intermetallic Ti$_2$CoCuSn$_2$ in P3m1; GGA-PBEsol; density: 7.683 g/cm³; mean distance to the nearest neighbour: 2.552 Å; lattice constant a: 4.213 Å; lattice constant c: 6.406 Å; mean distance from the Ti site to its first shell of neighbours: 2.911 Å
tausonite (O$_3$SrTi); r2SCAN0; theoretical band gap: 4.28 eV; vs observed: band gap 3.2 eV (powder, photoelectrochemical photocurrent spectrum)
HfZrO$_4$ (hafnium zirconium oxide) in Pc, -1% isotropic strain within the (001) plane; GGA-PBEsol; longest distance from O to its first shell of neighbours: 2.227 Å; strain normal to the (001) plane: 0.722 %
TaV2CN2 in P3m1; GGA-PBE; density of states within about 0.2 eV of the Fermi level: 0.534 states/eV per atom
Cd3In2GeO8 in Cm, +0.75% biaxial strain in the (001) plane; SevenNet-0 (machine-learned potential); volume: 14.2 Å³/atom
Na$_2$TaNbO$_6$ (sodium tantalum niobium oxide) in R3; r²SCAN (remark: doubtful); hole mass (harmonic mean over directions): 4.023 m_e
intermetallic LiZn$_2$ in P6/mmm; PBE+D3(BJ) (remark: without LO-TO splitting); highest zone-center phonon frequency: 323 cm-1
ClNPb$_2$ in R-3m; GGA-PBE; lattice constant a: 3.806 Å; lattice constant c: 22.17 Å; density: 8.309 g/cm³; mean distance to the nearest neighbour: 2.746 Å; shortest distance from Pb to its first shell of neighbours: 2.599 Å; longest distance from Pb to its first shell of neighbours: 2.599 Å
CaYGaO4 in I4mm; GGA-PBEsol; formation energy: -2.84 eV/atom
ilmenite-type MgO$_3$Sn in R-3, [0001] axis strained uniaxially by -0.75%; GGA-PBEsol; energy relative to the unstrained cell: 0.467 meV/atom; uniaxial stress, positive in tension: -1.460 GPa
ThCr2Si2-type Pd$_2$Sb$_2$Sr in I4/mmm; GGA-PBE; density of states within about 0.2 eV of the Fermi level: 0.373 states/eV per atom
wurtzite BeTe, [11-20] axis strained uniaxially by +0.75%; HSE06@PBE; theoretical smallest direct gap: 3.486 eV; vs observed: unstrained BeTe (F-43m): smallest direct gap 4.1 eV (298 K)